First-principles data

## Ni2Cu (space group C2/c), (110) surface, 10.7 Å film
BEEF-vdW results
density of states within about 0.2 eV of the Fermi energy: 1.510 states/eV per atom
near-E_F spin polarization: -72.61 %
maximum local spin moment: 0.597 μ_B

## wurtzite ZnTe (space group P63mc), Hg substituting for Zn, 1 in 18
HSE06 hybrid DFT results
calculated maximum bandgap in the neighbourhood of the Fermi energy: 2.062 eV
calculated energy gap between occupied and unoccupied states: 2.062 eV
experiment: ZnTe (P63mc): band gap = 2.3 eV (nanostructure, micro-photoluminescence of single nanowires at room temperature)